Calculated properties

TlHF2, (100)-oriented slab, approximately 9 Å thick, indexed in the ordered unit cell, with Cl on the outermost F sites by HSE06 → calculated direct gap E_g,dir 3.961 eV
ZnCdSb2Te4Cl2 [C2/m] by HSE06 (remark: doubtful: the cell and its end members may not have kept one structure) → energy of mixing ΔE_mix (reference states: CdSbTe2Cl and ZnSbTe2Cl, both in space group C2/m) 14.61 meV/atom
Co4ZnSi3 [R3] by PBEsol → average volume per atom 10.9 Å3/atom
Co3PdNi [R3m], (11-20) surface plane, 8.9-Å-thick slab by HSE06 (remark: doubtful: the run may have ended in a false, metastable or unconverged electronic or spin state) → vacuum work function 4.36 eV
SrCaZnAs2 [Cmc21] by HSE06 → calculated largest gap near E_F 1.402 eV, calculated HOMO-LUMO energy gap ΔE_HL 1.402 eV
SrCd2 [Imma] by PBEsol → average volume per atom 27.8 Å3/atom; vs expt.: volume 28.46 Å³/atom (diffraction)
Sc6As5Se [C2/m] by AM05 (remark: doubtful: it includes the strain energy of another functional's geometry) → ΔE_f -1.46 eV atom⁻¹
Nb5Ge [Cmmm], (010) surface, 20.3 Å film by HSE06 (remark: doubtful: it includes the strain energy of another functional's geometry) → surface formation energy 2.80 J m⁻²
Fe5RhPt2 [I4/mmm], Ag substituting for Rh, 1 in 4 by PBEsol+DMFT → maximum long-time d-shell magnetic moment in the paramagnetic phase 2.290 Bohr magnetons, largest instantaneous d-shell magnetic moment 2.647 Bohr magnetons
SrPd2P4, (100)-oriented slab, thickness: approx. 10 Å, indexing: ordered cell by PBEsol → unit-cell parameter a 5.604 Å, unit-cell parameter b 6.883 Å, mean nearest-neighbour distance 2.349 Å, height difference Δz between the highest and lowest atoms 10.12 Å
Y3ScO6 [Cmc21], Al-for-Sc substitution, site fraction 1/4 by HSE06 → calculated largest gap near E_F 5.824 eV, calculated HOMO-LUMO energy gap ΔE_HL 5.824 eV
Rh4ZnGe2 [P4/mmm], In substituting for Zn, 1 in 4 by BEEF-vdW (remark: doubtful: it includes the strain energy of another functional's geometry) → substitutional energy 1.09 eV
KCaBiI6 [P312], (11-20) surface plane, 11.8-Å-thick slab by r2SCAN → surface formation energy 0.19 J m⁻²
ScB4 [P4/mbm], (100) surface plane, 3.5-Å-thick slab by HSE06 (remark: doubtful) → calculated bandgap energy 0.24 eV
Ti2SnN [P63/mmc], As-for-Sn substitution, site fraction 1/8 by HSE06 (remark: doubtful) → substitutional energy -0.28 eV
layered perovskite Rb2NiF4, neutral Rb monovacancy, simulation box of 28 atoms by r2SCAN (remark: doubtful) → M_tot per cell 0.096 Bohr magnetons, maximum spin magnetic moment on a single atom 1.878 Bohr magnetons
Nb6InS8 [P3] by PET-OMat-S (machine-learned potential) → ΔE_f -1.03 eV atom⁻¹
Ni3AuIn8 [Ibam] by r2SCAN → ρ_calc 9.276 g/cc, mean nearest-neighbour distance 2.701 Å, unit-cell parameter a 9.312 Å, unit-cell parameter b 10.72 Å, cell length c 9.262 Å, mean Ni–neighbor distance (10 nearest neighbors) 2.748 Å
ZrW4Mo5 [P4/mmm] by HSE06 → calculated bandgap energy 0.00 eV
Hf3ZrBi2P2 [P3m1], Sb substituting for Bi (next to 6 Hf), 25% Sb by HSE12s → electronic density of states near the Fermi level (within about 0.4 eV) 0.246 states/eV per atom
LaCoNiAs2 [Cmme] by LDA → electronic density of states near the Fermi level (within about 0.4 eV) 0.631 states/eV per atom
NiCu [R-3m], (10-11) surface, 6.4 Å film by PBEsol → total magnetic moment per atom 0.26 μB/atom
Ba2Rh [P42/mnm], (100) surface plane, 10.7-Å-thick slab by r²SCAN+SOC → electronic density of states near the Fermi level (within about 0.2 eV) 0.899 states/eV per atom
Pt3Al [Pm-3m] by EAM (force field) → average volume per atom 15.0 Å3/atom
gamma-SrRh2As2, (100) surface plane, 8.1-Å-thick slab by HSE06 → calculated bandgap energy 0.00 eV
Mo2S2SeTe, As substituting for S (site 2 of 2) in a sheet, 12.5% As by r2SCAN → M_tot per cell 1 Bohr magnetons, maximum spin magnetic moment on a single atom 0.184 Bohr magnetons
Ti2ZnN MAX phase by r²SCAN+rVV10 → electronic density of states near the Fermi level (within about 0.4 eV) 0.491 states/eV per atom
InGeTe3 [P21/m] by MACE-MPA-0 (machine-learned potential) (remark: doubtful: it relaxed to a cell whose proportions differ from the given one's by over 8%) → incompressibility 19 GPa
Y2Al3S6 [C2] by LAK → calculated bandgap energy 0.00 eV
Sc4Hf3TaN8 [R-3m] by r²SCAN+SOC → electronic density of states near the Fermi level (within about 0.4 eV) 0.252 states/eV per atom
In5N2As3 [Cm], S substituting for N, 1 in 6 by LDA → electronic density of states near the Fermi level (within about 0.4 eV) 0.139 states/eV per atom
ZnCd4Se2S3 [C2] by PET-MAD-S 1.6 (machine-learned potential) → VRH shear modulus G 17.99 GPa, VRH-averaged elastic modulus E 48.93 GPa, highest Γ-point phonon frequency of the simulation cell 296.2 cm-1, energy of mixing ΔE_mix (reference states: ZnCd4Se5 and ZnCd4S5, both in space group I-4) 2.985 meV/atom, Voigt-Reuss-Hill Poisson ratio ν_VRH 0.360, polycrystalline longitudinal sound velocity 4.039 km s⁻¹